{"compound": "ZrTiS3O", "space_group": "Amm2", "system": "fixed HfZrS3O cell", "method": "GGA-PBE", "calculated band gap [eV]": 0.0}
{"compound": "SiC2", "space_group": "P-3m1", "system": "+0.5% biaxial strain parallel to (0001)", "method": "PBEsol0", "calculated band gap [eV]": 1.6}
{"compound": "ordered Hf0.5Zr0.5Se2", "space_group": "R-3m", "system": "-3% biaxial strain parallel to (0001)", "method": "GGA-PBEsol", "calculated band gap [eV]": 0.0}
{"compound": "WSeTe", "space_group": "P-3m1", "system": "ordered P-3m1 structure with 10% unlike-atom pairs", "method": "PBE+D3(BJ)", "calculated band gap [eV]": 0.5}
{"compound": "Zn5PbS3Se3", "space_group": "Cm", "method": "r²SCAN0", "calculated band gap [eV]": 2.8}
{"compound": "MoWCr2N4", "space_group": "P3m1", "system": "ordered P3m1 structure with 9% unlike-atom pairs", "method": "LDA", "calculated band gap [eV]": 0.0}
{"compound": "V2Ti3N5", "space_group": "R-3m", "system": "+1% uniaxial deformation along [0001]", "method": "GGA-PBEsol", "calculated band gap [eV]": 0.0}
{"compound": "Al2Ga2N3Sb", "space_group": "Pm", "method": "HSE06", "calculated band gap [eV]": 0.0}
{"compound": "ZrHfGe2O8", "space_group": "Pmm2", "method": "LDA", "calculated band gap [eV]": 1.0}
{"compound": "TaPt4S10", "space_group": "C2/m", "system": "-3% biaxial strain in the (100) plane", "method": "vdW-DF-cx", "calculated band gap [eV]": 0.0}
{"compound": "2H-GaP", "method": "PBE+D3(BJ)", "calculated band gap [eV]": 1.4, "lab value": "GaP (P63mc): band gap 2.19 eV (nanostructure, film, 10 K, photoluminescence excitation)"}
{"compound": "2H-MoS2", "space_group": "P63/mmc", "system": "at p = 1 GPa", "method": "LDA", "calculated band gap [eV]": 0.6}